Au-Ag compound AuAg (space group Pmmn); PBEsol; calculated energy gap: 0.0 eV
Si4H, nanosheet, with Br for the outermost H; PBEsol; electron affinity χ: 4.6 eV
Sr-Zn-Bi compound Sr2ZnBi2 (space group Ibam); PBE; unit-cell edge length a: 7.088 angstrom; cell parameter along the b axis: 13.93 angstrom; c-axis lattice parameter: 6.969 angstrom
In3AlO6 (space group R3), neutral In-on-Al antisite, 40-atom cell, from the pure elements; MACE-MPA-0 (machine-learned potential); defect formation energy: 3.8 eV
PbSnSe2 (lead tin selenide), nanosheet; PBE (remark: doubtful); ionization potential (IP): 4.2 eV
Co2CrSi (space group Fm-3m); rSCAN; N(E) within ~0.4 eV of E_F: 0.413 states/eV per atom; spin polarization near E_F: 99.09 %; highest spin magnetic moment among all atomic sites: 2.059 μ_B
Co-Cu compound CoCu3 (space group C2/c), (001)-oriented surface, 7.0 Å film; MEAM (force field); E_surf: 1.5 J/m^2
ReRu3 (space group P63/mmc), (0001) surface, 8.6 Å film; optB88-vdW; electron work function: 5.2 eV
InSbTe3 (space group R3m), nanosheet, 2 layers; optB88-vdW; cleavage energy: 0.4 J/m^2
zincblende InP(110) slab, 8.4 Å film; HSE06@PBE; electron affinity χ: 3.8 eV [measured: electron affinity 4.38 eV (single crystal, (110) face, photoelectric threshold minus gap)]
MgCaO2 (space group R-3m), (10-10) surface, 5.5 Å film; PBE+D3(BJ); electron affinity χ: 2.3 eV
Zn3SO2(110) slab (space group Cmc21), 15.5 Å film; PW91; ionization potential (IP): 6.5 eV
GeSe2 (space group P-3m1), sheet, 1 layer; r²SCAN; ionization potential (IP): 5.8 eV
half-Heusler LuPtBi(110) slab, 11.8 Å film; optB88-vdW; N(E) within ~0.2 eV of E_F: 0.210 states/eV per atom
MoRuGe2 (space group P21), (100) surface, 4.9 Å film; PBEsol; mean nearest-neighbour distance: 2.372 angstrom; separation of the film's two opposite outermost atomic planes: 3.706 angstrom; shortest interatomic distance d_min: 2.277 angstrom
HfVSe4 (hafnium vanadium selenide) (space group P2/m), nanosheet, 1 layer; PBE; net magnetization: 0.2 μB per atom
Ge4InBiSb2Te10 (space group Pm); MACE-MPA-0 (machine-learned potential); average volume per atom: 33 Å3/atom
xenotime YPO4; LDA; average volume per atom: 12 Å3/atom [measured: volume 11.94 Å³/atom (diffraction)]
trigonal Te(0001) slab, 10.0 Å film; LAK; electron work function: 4.9 eV [measured: Te (P3121): work function 4.7 eV (polycrystal, preferred literature value)]
ordered Cd0.5Zn0.5Te (space group P3m1); GLLB-SC; calculated lowest direct band-gap energy E_dir: 1.186 eV
ZrSiC2 (space group P63mc); PBE; calculated energy gap: 0.8 eV
NbSiAs(100) slab (space group P4/nmm), 8.8 Å film; PBE; N(E) within ~0.2 eV of E_F: 0.508 states/eV per atom
NaAgTe (space group P4/nmm), neutral Na vacancy, 24-atom cell; PBE; mean outward relaxation of the nearest neighbours around the defect: -0.042 angstrom; maximum atomic displacement in the host lattice: 0.094 angstrom
ordered Sc0.5Al0.5N(11-20) slab (space group P3m1), 8.3 Å film; PBE; electron affinity χ: 1.8 eV